DFT results

SmAsO4 (space group I41/a) was studied in r2SCAN, where its E_form equals -2.6 eV atom⁻¹.
trigonal K2LiAlF6 (space group P-3m1, no. 164) was studied in r2SCAN, where its E_form equals -3.4 eV atom⁻¹.
Within HSE06, cubic Tl2SiF6 is found to have an E_form of -2.8 eV atom⁻¹.
Within r2SCAN+rVV10, tetragonal WSeBr4 (space group I4, no. 79) is found to have an E_form of -0.5 eV atom⁻¹.
rhombohedral NaHfF5 (space group R-3, no. 148) was studied in r2SCAN, where its E_form equals -3.8 eV atom⁻¹.
NaTi2(AsO4)3 (space group R-3c) was studied in r2SCAN, where its E_form equals -2.1 eV atom⁻¹.
Within r2SCAN, trigonal LaSiAsO6 (space group P312, no. 149) is found to have an E_form of -2.6 eV atom⁻¹.
Within HSE06, cubic Ba2ZnTeO6 (space group Fm-3m, no. 225) is found to have an E_form of -2.0 eV atom⁻¹.
rhombohedral RbIn(CO3)2 (space group R-3, no. 148) was studied in HSE06, where its E_form equals -1.6 eV atom⁻¹.
Within r2SCAN, NiZrSe2 (space group P3m1) is found to have an E_form of -1.1 eV atom⁻¹.
Within r2SCAN, cubic CuSbSe2 (space group F-43m, no. 216) is found to have an E_form of -0.1 eV atom⁻¹. Measurements on CuSbSe2 (Pnma) find a formation enthalpy of -98.4 kJ/mol (at 298 K, by electromotive force measurements).
cubic Y4PdGa12 (space group Im-3m, no. 229) was studied in r2SCAN, where its E_form equals -0.6 eV atom⁻¹.
Within r2SCAN, SrHgTi2O6 (space group R3) is found to have an E_form of -2.8 eV atom⁻¹.
Within rev-vdW-DF2, hexagonal KNbS2 (space group P63/mmc, no. 194) is found to have an E_form of -1.3 eV atom⁻¹.
Within r2SCAN+rVV10, downeyite (SeO2) is found to have an E_form of -0.8 eV atom⁻¹. In experiments on it, the formation enthalpy is -230 kJ/mol (298 K).
Within r2SCAN+rVV10, spinel ZnCr2Se4 is found to have an E_form of -0.9 eV atom⁻¹.
trigonal Ga3AsO6 (space group P-3, no. 147) was studied in r2SCAN+D4, where its E_form equals -1.9 eV atom⁻¹.
orthorhombic ordered Rb0.5Na0.5MgF3 (space group Cmcm, no. 63) was studied in r2SCAN, where its E_form equals -3.5 eV atom⁻¹.
Within r2SCAN, hexagonal LiMgGa (space group P63/mmc, no. 194) is found to have an E_form of -0.2 eV atom⁻¹.
Within r2SCAN, monoclinic La2Ni2I (space group C2/m, no. 12) is found to have an E_form of -0.8 eV atom⁻¹.
monoclinic Ti2O3(OH)2·2H2O (space group P21/m, no. 11) was studied in r2SCAN+rVV10, where its E_form equals -2.0 eV atom⁻¹.
tetragonal Ba2InO3F (space group I4mm, no. 107) was studied in r2SCAN+rVV10, where its E_form equals -2.9 eV atom⁻¹.
SrPd2Al3 (space group P6/mmm) was studied in r2SCAN, where its E_form equals -0.7 eV atom⁻¹.
CaAu2 (space group I4/mmm) was studied in PBEsol, where its E_form equals -0.6 eV atom⁻¹.
Within r2SCAN, CsTl4Pb3 (space group R-3m) is found to have an E_form of 0.0 eV atom⁻¹.
Within PBEsol, hexagonal AgB2 (space group P-6m2, no. 187) is found to have an E_form of 0.6 eV atom⁻¹.
Within r2SCAN, tetragonal SrPt3Si (space group P4mm, no. 99) is found to have an E_form of -1.0 eV atom⁻¹.
trigonal LaCuGeH (space group P-3m1, no. 164) was studied in r2SCAN, where its E_form equals -0.6 eV atom⁻¹.
rhombohedral Ca2Rh3P (space group R-3m, no. 166) was studied in r2SCAN, where its E_form equals -0.8 eV atom⁻¹.
Within r2SCAN, NiSiTe (space group F-43m) is found to have an E_form of 0.2 eV atom⁻¹.
Heusler AgAuZn2 was studied in r2SCAN, where its E_form equals -0.2 eV atom⁻¹.
tetragonal PrW4C4 (space group I4/m, no. 87) was studied in r2SCAN, where its E_form equals -0.1 eV atom⁻¹.